Simulation summary

YWN2 (yttrium tungsten nitride) [Pnma, No. 62]; r2SCAN; net magnetization: 0.00 μB per atom
Na2ZnSiTe4 [I-42m, No. 121]; r2SCAN; volumetric mass density: 4.70 g/cc; E_compound − E_competing phases: 39 meV atom⁻¹; energy of cohesion: 2.79 eV atom⁻¹
2H-SiC; Boltzmann equation in r2SCAN; relative coherence contribution to the lattice thermal conductivity at 300 K (BTE, r2SCAN): 0.01 %; r2SCAN Boltzmann-transport lattice thermal conductivity anisotropy (highest/lowest direction) at 300 K: 1.17; smallest eigenvalue of the κL tensor at 300 K (r2SCAN-BTE): 428.99 W/(m·K); mean relative phonon linewidth at 300 K (BTE, r2SCAN): 0.13 %; lattice thermal conductivity (κxx + κyy + κzz)/3 at 300 K in r2SCAN: 477.55 W/(m·K); vs lab value: SiC (phase not stated): thermal conductivity = 4.9 W/(cm K) (300 K)
SrCuScTe3 [Pnma]; a fit to the RPA's screening (on r2SCAN's bands); screening parameter: 1.21 Å⁻¹
Ba2Mg(BO3)2 [R-3m, No. 166]; r2SCAN; net magnetization: 0.00 μB per atom
MgCdGe2P4 [I-4, No. 82]; r2SCAN; κ_lat along the a axis at 300 K from the phonon Boltzmann equation in r2SCAN: 13.89 W/(m·K); b-axis lattice thermal conductivity at 300 K from the Boltzmann transport equation with r2SCAN: 13.89 W/(m·K); lattice contribution to the c-axis thermal conductivity at 300 K from Boltzmann transport theory at the r2SCAN level: 13.05 W/(m·K); κ-weighted median phonon MFP (r2SCAN, BTE, 300 K): 300.9 nm; r2SCAN-BTE orientationally averaged lattice thermal conductivity at 300 K in the isotopically pure limit: 14.26 W/(m·K); four-phonon contribution to the total scattering rate of heat-carrying phonons at 300 K (BTE, r2SCAN): 8.5 %
KCa2Nb3O10 [P21/m]; HSE06; formation enthalpy: -2.90 eV atom⁻¹
stannite Cu2BeSnS4; BSE on r2SCAN; Be K-edge linear dichroism: 6.17 Mb; redshift of the first beryllium K-edge peak from the conduction band onset by the Bethe-Salpeter equation: -2.1 eV
chalcopyrite LiAlTe2; first-order quasi-harmonic phonons in HSE06 (with r2SCAN's k-mesh correction); HSE06 volume at 300 K including vibrational effects: 30.41 Å^3/atom; fraction of the positive contribution to thermal expansion canceled by modes with negative Grüneisen parameters at 300 K (HSE06): 10 %
LiTaTeO6 [R3, No. 146]; r2SCAN; formation enthalpy: -2.08 eV atom⁻¹
MnP-type FeAs [Pnma]; r2SCAN+DMFT at 600 K with no U on the anions and a fixed double counting, paramagnetic, from the conductivity under 0.5 eV; DMFT plasma frequency from the optical conductivity below 0.5 eV: 2.99 eV
CuBeGaSe3 (copper beryllium gallium selenide) [Cc, No. 9]; r2SCAN; electronic contribution to the dielectric constant from r2SCAN: 7.66
CaAu2 [Imma]; r2SCAN; cell volume per atom: 22.3 Å^3/atom; vs lab value: volume = 21.88 Å³/atom (diffraction)
Pb3GeO5 [P21, No. 4]; r2SCAN, Reuss's bound at 300 K; Reuss bulk modulus KR at 300 K (r2SCAN): 27.9 GPa
A15 Zr3Sn; r2SCAN; highest magnetic moment on any atom: 0.17 Bohr magnetons; net magnetization: 0.13 T; absolute value of the spin polarization at EF: 17 %; E(lowest non-FM order) − E(FM): 7 meV per magnetic atom
HgIn2Te2 [P21/m]; Eliashberg theory (on r2SCAN's linear response, with PBEsol's spin-orbit correction); coherence length ξ of the defect-free superconductor from r2SCAN, with any correction for spin-orbit interaction: 144 nm; electron–phonon coupling constant times mean square phonon energy (r2SCAN, including any spin–orbit correction): 54 meV²; ω_log: 5.0 meV
Ag2SiP2 [I-42d, No. 122]; r2SCAN; formation enthalpy: 0.10 eV atom⁻¹
ZnMnCl4 (zinc manganese chloride) [R-3m, No. 166]; r2SCAN+U+rVV10; elastic shear modulus: 13 GPa; E-modulus: 33 GPa
MgB4 (magnesium boride) [Pnma, No. 62], temperature: 900, bands: hse06, carriers: electrons, doping: 19; AMSET without the carriers' screening of phonons (r2SCAN's bands fitted to HSE06's, with spin-orbit coupling); n-type carrier mobility at 900 K computed with AMSET: 16 cm²/Vs; AMSET-calculated n-type mobility at 900 K along the axis with the second-highest mobility: 14 cm²/Vs; Fröhlich scattering fraction for electrons in the impurity-free crystal at 900 K: 97 %; inverse electron lifetime due to polar phonons in the impurity-free crystal at 900 K: 192.9 per ps; AMSET carrier mobility at an n-type doping level of 10¹⁹ cm⁻³ and T = 900 K: 15 cm²/Vs; electrical conductivity at an electron concentration of 10¹⁹ cm⁻³ and 900 K (AMSET): 26 S/cm
rutile GeO2 [P42/mnm]; DD-r2SCANH with spin-orbit coupling; difference between the lowest direct and fundamental band gaps (E_dir − Eg) in DD-r2SCANH: 0.00 eV
LiNdOTe [P4/nmm, No. 129]; r2SCAN+rVV10; cell volume per atom: 20.6 Å^3/atom
Cd2ZnSe2S (130) [Imm2, No. 44]; r2SCAN; γ_surf: 0.51 J/m^2
BeCdGe2P4 [I-4, No. 82]; r2SCAN; elastic shear modulus: 51 GPa; E-modulus: 127 GPa
AuGaSe2 (gold gallium selenide) [I-42d, No. 122]; rev-vdW-DF2; net magnetization: 0.00 μB per atom